DFT results

* trigonal ordered CdSe0.5Te0.5 [P3m1, trigonal]: PBE+D3 calculated band gap Eg 0.22 eV
* 1T-PtSe2: vdW-DF-cx D(E) averaged from about 0.2 eV below to about 0.2 eV above EF 0.232 states/eV per atom
* monoclinic BaSrTi2O6 [Pm, monoclinic]: PBE (remark: doubtful) harmonic mean of the directional hole effective masses 1.237 m0
* rhombohedral Mn2ZrSnO6 [R3, rhombohedral]: MACE-MPA-0 (machine-learned potential) bulk modulus K 167 GPa
* monoclinic ordered GeS0.2Te0.8 [Cm, monoclinic], +1.2% (001) biaxial strain: r2SCAN calculated band gap Eg 0.50 eV
* cubic PbGe [F-43m, cubic], +1.6% uniaxial deformation along [111]: PET-OMAD-S (machine-learned potential) volume per atom 31.8 Å^3/atom
* Li3TaO4 [Pmn21]: HSE06 calculated band gap Eg 6.94 eV; vs experiment: Li3TaO4 (alloy, Fm-3m): band gap = 4.65 eV
* monoclinic VPt2Se6 [C2/m, monoclinic]: PBE+D3(BJ) volume per atom 20.0 Å^3/atom
* ZrHf3Si4 [Pm]: PBEsol D(E) averaged from about 0.2 eV below to about 0.2 eV above EF 0.235 states/eV per atom
* orthorhombic Zr3VTi4Si8 [Pmm2, orthorhombic]: MACE-MPA-0 (machine-learned potential) (remark: without LO-TO splitting) highest phonon wavenumber at q = 0 (without LO–TO splitting) 372 cm^-1
* Cu2Al3 [P-3m1], +0.8% biaxial strain in the (0001) plane: PET-OMat-S (machine-learned potential) strain energy 1.315 meV atom⁻¹, mean in-plane stress (negative in compression) 1.693 GPa
* orthorhombic ordered Hf0.25Ti0.75O2 [C222, orthorhombic], +1.2% uniaxial deformation along [010]: PBE CBM effective mass 0.68 m0
* Nb2Mo2S5Se3, freestanding sheet, biaxially strained in plane by +3%: r2SCAN+rVV10 D(E) averaged from about 0.2 eV below to about 0.2 eV above EF 0.447 states/eV per atom
* tolbachite (CuCl2): rev-vdW-DF2 shortest Cu–neighbor distance in the first coordination shell 2.288 Å, maximum distance from Cu to its first-shell neighbors 2.288 Å
* tetragonal Na2Mg2CS [P4mm, tetragonal]: PBEsol formation energy -0.22 eV/atom
* monoclinic TaNbO5 [P2/m, monoclinic], +1.5% (001) biaxial strain: PBEsol maximum distance from O to its first-shell neighbors 2.168 Å, lattice strain perpendicular to the (001) planes -1.387 %
* ZnSe, -3% (001) biaxial strain: PBE volume per atom 23.5 Å^3/atom; vs experiment: unstrained ZnSe (F-43m): volume = 22.55 Å³/atom (diffraction)
* trigonal MgZn2O3 [P3m1, trigonal], +2.4% (0001) biaxial strain: LDA calculated direct band gap 1.202 eV; vs experiment: MgZn2O3 (alloy, P63mc): band gap = 3.99 eV (film, optical transmission)
* orthorhombic AuFeOTe [Cmme, orthorhombic]: PBE formation energy -0.30 eV/atom
* monoclinic ordered Ta0.5Nb0.5C [Cm, monoclinic], -3% uniaxial deformation along [100]: PBE maximum distance from C to its first-shell neighbors 2.250 Å, mean ε_trans 0.802 %
* rhombohedral ordered Ge0.5Si0.5N [R3m, rhombohedral], -1% (0001) biaxial strain: LDA strain energy 3.692 meV atom⁻¹, mean in-plane stress (negative in compression) -4.699 GPa
* alpha-quartz SiO2 [P3221]: MACE-MPA-0+D3(BJ) (machine-learned potential) ΔE relative to Imma -42.80 meV atom⁻¹
* WMoSe4 [P-6m2]: PBE+D3(BJ) static dielectric constant ε0 14.0
* Pb3V2O7 [I4/mmm]: MACE-MPA-0 (machine-learned potential) (remark: without LO-TO splitting) highest phonon wavenumber at q = 0 (without LO–TO splitting) 498 cm^-1
* RbKCa2F6 [Fm-3m]: PBE volume per atom 18.1 Å^3/atom
* hcp Nb [P6_3/mmc, hexagonal]: PBE theoretical density 8.289 g/cm^3, average nearest-neighbor distance ⟨dNN⟩ 2.867 Å, a 2.867 Å, lattice parameter c 5.228 Å, average distance from the Nb site to its 12 nearest neighbors 2.981 Å; vs experiment: Nb (Im-3m): density = 8.55 g/cm³ (annealed sheet)
* In3AsSb2 [Imm2], +1.5% biaxial strain in the (001) plane: PBEsol lowest Γ-point phonon frequency excluding acoustic modes (imaginary reported as negative) 40.55 cm^-1
* monoclinic ordered Hf0.25Zr0.75Se2 [C2/m, monoclinic], -1.2% uniaxial deformation along [100]: PBEsol volume per atom 24.6 Å^3/atom
* trigonal Cd6Se5Te [P3m1, trigonal]: PBEsol a 4.348 Å, lattice parameter c 21.33 Å, theoretical density 5.693 g/cm^3, average nearest-neighbor distance ⟨dNN⟩ 2.648 Å
* triclinic SnGeS3Se [P1, triclinic], -1.5% (001) biaxial strain: optB86b-vdW calculated band gap Eg 1.85 eV
* monoclinic TaPtS4 [P2/m, monoclinic]: LDA (VWN) D(E) averaged from about 0.2 eV below to about 0.2 eV above EF 0.566 states/eV per atom
* monoclinic ordered In0.5Ga0.5Sb [Cm, monoclinic], Cm ordering: MACE-MPA-0 (machine-learned potential) volume per atom 32.9 Å^3/atom